DFT results

LuInGa$_2$O$_6$ (#146), +1.6% biaxial strain in the (0001) plane, other dimensions held; PBEsol; average nearest-neighbor distance: 2.016 Å; shortest Lu nearest-neighbour distance: 2.156 Å; distance from lutetium to the furthest atom in its first coordination sphere: 2.283 Å
ruthenium tetroxide (#15), +0.8% uniaxial strain along [001]; PET-OMAD-S+D3(BJ) (machine-learned potential); volume per atom: 15 Å3/atom
Pb$_2$TiSnO$_6$ (#25), +2.4% biaxial strain in the (001) plane; PBEsol; calculated minimum direct band gap: 1.999 eV
InAl$_2$As$_3$ (#156); PET-OMat-S (machine-learned potential); B$_0$: 59 GPa
ordered Si$_{0.5}$Ge$_{0.5}$ (#160); PBEsol; unit-cell parameter a: 3.922 Å; unit-cell edge length c: 47.97 Å; mass per unit volume: 3.925 g cm⁻³; average nearest-neighbor distance: 2.384 Å
fcc silver; r2SCAN; volume per atom: 17 Å3/atom; vs observed: volume 17.06 Å³/atom (diffraction)
titanium orthosilicate (#216), at 2 GPa; PBEsol (remark: without LO-TO splitting); top zone-centre optical mode: 1097 1/cm
ordered InTe$_{0.25}$Se$_{0.25}$S$_{0.5}$ (#156), P3m1 order with 0% unlike pairs; PBE+D3(BJ); total energy minus that of the P3m1 configuration in which 12% of pairs are unlike: -0.848 meV/atom
SrPbSiGeO6 (Pmmm), +3% biaxial strain in the (001) plane; PET-OMAD-S (machine-learned potential); volume per atom: 11 Å3/atom
ordered InTe$_{0.5}$Se$_{0.5}$ (#160), at 8 GPa; PBE+D3(BJ); directional harmonic mean hole mass ⟨1/m$_h$*⟩⁻¹: 0.300 m0
layered LiTiO$_2$ (#166), +1.6% uniaxial strain along [1-100]; WC (remark: doubtful: it includes the strain energy of another functional's geometry); E$_{strained}$ − E$_{unstrained}$: 2.042 meV/atom
Cd3HgTe4 (Cm), -1% biaxial strain in the (010) plane; HSE06@PBE; calculated bandgap energy: 1.0 eV; vs observed: Cd0.75Hg0.25Te (alloy, F-43m): optical gap 1.03 eV (film, electrodeposited, annealed at 300 C, optical absorption)
Ag$_6$ZnSi (#25); PBE; DOS within ~0.2 eV of E$_F$: 0.252 states/eV per atom; Voigt–Reuss–Hill shear modulus: 27.45 GPa; Young's modulus (Voigt–Reuss–Hill average): 74.90 GPa
CoNiF$_4$ (#140); r2SCAN; magnetization M: 0.0 Bohr magnetons per atom
NaCl-type yttrium monosulfide; LDA; DOS within ~0.2 eV of E$_F$: 0.437 states/eV per atom; average v$_F$: 9.048 10⁵ m/s
Co$_4$NiSi$_{10}$ (#166); PET-OMat-S (machine-learned potential); lowest zone-center optical phonon frequency (negative if imaginary): 71.98 1/cm